| Crystal | Space group | Case | Theory | Remark | Result | observed |
|---|---|---|---|---|---|---|
| hexagonal MoTiS2Se2 | #187 | - | GFN1-xTB (tight binding) | doubtful: it relaxed to a cell whose proportions differ from the given one's by over 8%; without LO-TO splitting | ω_max(Γ) 343 1/cm | - |
| Nb4TiMo | P-3m1 | - | SG4 | - | calculated band gap E_g 0.00 eV | - |
| rhombohedral Al7As6Sb | #160 | - | PBEsol | - | calculated smallest valence-to-conduction band gap at the same k-point 0.762 eV | - |
| orthorhombic bismuth indate | #26 | - | HSE06 | - | calculated band gap E_g 3.40 eV | - |
| rhombohedral ZnHg3STe3 | #160 | - | PBEsol | - | single-crystal elastic constant C44 10.70 GPa; Voigt-Reuss-Hill Poisson ratio ν_VRH 0.355; polycrystalline longitudinal sound velocity 2.954 km s⁻¹; transverse sound velocity v_t of the polycrystalline aggregate 1.399 km s⁻¹; θ_D^el 150.4 K | - |
| monoclinic Pd2Ni2W | #8 | - | WC | - | DOS within ~0.4 eV of E_F 0.888 states/eV per atom | - |
| Rb2TeS2F4 | C2/m | - | LDA | - | calculated band gap E_g 1.26 eV | - |
| rhombohedral Mn2Ge2STe3 | #160 | - | PBEsol+SOC | not the ground state | net magnetization 1.23 μ_B/atom | - |
| rhombohedral RhNaS2 | #166 | - | PBEsol | - | calculated smallest valence-to-conduction band gap at the same k-point 0.999 eV | - |
| ZrSi | Fm-3m | - | PBEsol | - | volume per atom 19.1 Å³ per atom | ZrSi (Cmcm): volume 17.49 Å³/atom (diffraction) |
| monoclinic TiZrBr8 | #3 | constrained to the HfZrBr8 lattice | MACE-MPA-0+D3(BJ) (machine-learned potential) | without LO-TO splitting | ω_max(Γ) 327 1/cm | - |
| cubic tantalum(IV) carbide | - | - | TM | - | DOS within ~0.4 eV of E_F 0.309 states/eV per atom | - |
| YIrCoSi2 | I-4m2 | on the lattice of CaIrCoSi2 | optB88-vdW | - | DOS within ~0.2 eV of E_F 0.488 states/eV per atom | - |
| monoclinic InCd2NaSe3S | #8 | - | PBEsol | - | m_e* 0.13 m₀ | - |
| rutile tin(IV) oxide | #136 | uniaxial [110] strain of -0.8% | HSE06 | - | average lateral strain 0.111 % | - |
| monoclinic Al3BN2As2 | #8 | - | SG4 | - | E_f -0.49 eV per atom | - |
| C2V3Mo | P-3m1 | - | PBEsol | - | E_f -0.46 eV per atom | - |
| trigonal LuZnRbBr6 | #149 | - | r2SCAN | - | hole effective mass (harmonic mean over directions) 1.771 m₀ | - |
| tetragonal InAuS2 | #122 | - | r2SCAN | - | lowest optical phonon frequency at Γ (imaginary shown as negative) -40.85 1/cm | - |
| GdNiAs | P63/mmc | on the lattice of LaNiAs | PBEsol | - | mean distance to the closest neighbouring atom 2.627 angstrom; mean bond length between the Gd site and its 12 nearest neighbours 3.126 angstrom | - |
| tetragonal V2MoNbC2 | #99 | - | HSE06 | - | DOS within ~0.4 eV of E_F 0.400 states/eV per atom | - |
| ScAgCuIn | F-43m | +2% biaxial strain in the (001) plane | r2SCAN | - | volume per atom 17.9 Å³ per atom | - |
| tetragonal SrCsSb | #129 | - | PET-OMat-S+D3(BJ) (machine-learned potential) | - | E_f -0.79 eV per atom | - |
| monoclinic MnPtTe4 | #10 | - | r²SCAN+rVV10 | not the ground state | a 5.563 angstrom; b 4.008 angstrom; c 6.942 angstrom; ρ_calc 8.156 g/cc; mean distance to the closest neighbouring atom 2.705 angstrom; β (conventional cell) 90.10 deg | - |
| hexagonal AlLaSi | #187 | - | HISS | doubtful | average electron speed at the Fermi level 4.716 10⁵ m/s | - |
| MoGeO2 | C2/m | - | rVV10 | - | volume per atom 12.5 Å³ per atom | - |
| monoclinic Zn4Se3Te | #8 | - | PBEsol | - | volume per atom 23.7 Å³ per atom | - |
| orthorhombic RuTa5 | #65 | - | r2SCAN | - | electron-phonon interaction constant lambda 0.487; average distance an electron travels between collisions at room temperature 6.375 nm | - |
| monoclinic Al6WNbNi4 | #12 | - | PBEsol | - | bulk modulus B_0 168 GPa | - |
| tetragonal AlAuS2 | #122 | - | HSE06 | - | volume per atom 20.9 Å³ per atom | - |
| pyrite-type magnesium dioxide | - | under biaxial strain of -1.5% in the (001) plane, other dimensions fixed | RS-DDH | - | calculated band gap E_g 8.28 eV | MgO2 (Pa-3): optical gap 4.41 eV (nanostructure, UV-Vis absorption) |
| hexagonal Pt6WV | #187 | - | PET-OMat-S (machine-learned potential) | - | lowest optical phonon frequency at Γ (imaginary shown as negative) 60.17 1/cm | - |